DFT results

* alpha-zirconium, +1% equibiaxial strain in (10-10): GGA-PBE lattice constant c 5.224 angstrom, theoretical density 6.399 g/cm³, mean distance to the closest neighbouring atom 3.207 angstrom, min. Zr–1NN distance 3.207 angstrom, maximum distance from Zr to its first-shell neighbors 3.265 angstrom, (10-10) out-of-plane strain -0.871 % [experimental value: unstrained Zr (hcp, P63/mmc): a = 3.23, c = 5.133 Å (298 K); unstrained Zr (α, hcp, P63/mmc): density = 6.5 g/cm³ (298 K)]
* ordered AlP$_{0.5}$As$_{0.5}$ [P3m1], in the Ga$_2$PAs lattice: HSE calculated bandgap energy 2.45 eV
* LuScSi2O7 [C2]: GGA-PBE V/N 12.3 Å^3/atom
* PdNiGeSi [P4mm], (100) in-plane biaxial strain of +1.6%, no out-of-plane cell relaxation: RPBE DOS within ~0.2 eV of E$_F$ 0.312 states/eV per atom
* Ba2In2O5 [Ima2], -0.75% uniaxial strain along [100]: PET-MAD-S 1.6 (machine-learned potential) V/N 17.0 Å^3/atom [experimental value: unstrained Ba2In2O5 (Ima2): volume = 16.97 Å³/atom (diffraction)]
* K₂LuCuI₆ [Fm3̄m]: PET-OMat-S (machine-learned potential) (remark: without LO-TO splitting) top zone-centre optical mode 135 cm-1
* ordered Zr$_{0.5}$Ti$_{0.5}$N [P-6m2], -1.5% equibiaxial strain in (0001): GGA-PBEsol (remark: without LO-TO splitting) top zone-centre optical mode 685 cm-1
* MoSe$_2$ (molybdenum diselenide), two-dimensional (2D) nanosheet, isotropic in-plane strain of +2%: GGA-PBEsol strain-induced change in total energy 10.03 meV atom⁻¹, mean normal membrane stress (tension positive) 2.662 N/m